Re$_8$CuBe$_5$ (P4/mmm); r2SCAN; volume 12 Å³ per atom
NaGeNbO5 (Cc); r²SCAN+rVV10; volume 13 Å³ per atom; vs experimental value: NaGeNbO5 (P21/c): volume = 12.87 Å³/atom (diffraction)
BPH$_4$ (P3$_1$); r²SCAN+rVV10; volume 11 Å³ per atom
MnAl$_6$C$_5$ (P2/c); r2SCAN; volume 11 Å³ per atom
GdLuO$_2$(O$_2$) (Cm); r2SCAN; volume 13 Å³ per atom
In$_7$As$_5$S$_3$ (Cm); r²SCAN+rVV10; volume 28 Å³ per atom
Ta$_6$Si$_5$ (Ibam); r2SCAN; volume 15 Å³ per atom
Zn$_2$GeSiSb$_4$ (I-4); HSE06; volume 28 Å³ per atom
Li$_3$BaYCd$_2$Sb$_4$ (P3m1); r2SCAN; volume 27 Å³ per atom
YIn11N12 (Pmc21); r²SCAN+rVV10; volume 16 Å³ per atom
MnCoNi$_6$ (P4/mmm); r2SCAN; volume 11 Å³ per atom
G-type Nd$_2$Si$_2$O$_7$; r2SCAN; volume 14 Å³ per atom; vs experimental value: Nd2Si2O7 (P212121): volume = 13.84 Å³/atom (diffraction)
BaCu$_{14}$O$_8$ (P3$_1$21); r²SCAN+U; volume 14 Å³ per atom
Li$_2$TiO$_3$ (Imm2); r²SCAN+U; volume 9 Å³ per atom; vs experimental value: Li2TiO3 (C2/c): volume = 8.86 Å³/atom (diffraction)
Ho$_6$PoO$_{12}$ (R-3); r2SCAN; volume 14 Å³ per atom
TbAlB4 (Pbam); r2SCAN; volume 10 Å³ per atom
AgCd2Te2I (Cmc21); r2SCAN; volume 35 Å³ per atom
Tl$_2$SnI$_6$ (Fm-3m); r2SCAN; volume 42 Å³ per atom
In$_2$Ga$_2$GeO$_5$N$_2$ (P6$_3$mc); r2SCAN; volume 11 Å³ per atom
1T-SiTe$_2$ (P-3m1); r²SCAN+rVV10; volume 28 Å³ per atom
B$_2$P$_2$O$_7$F$_2$ (P1); r2SCAN; volume 11 Å³ per atom
TiNb2Al (P42/mmc); r2SCAN; volume 17 Å³ per atom
LiCu$_2$VO$_4$ (Pmn2$_1$); HSE06; volume 11 Å³ per atom
AuCl (I4$_1$/amd); r2SCAN; volume 26 Å³ per atom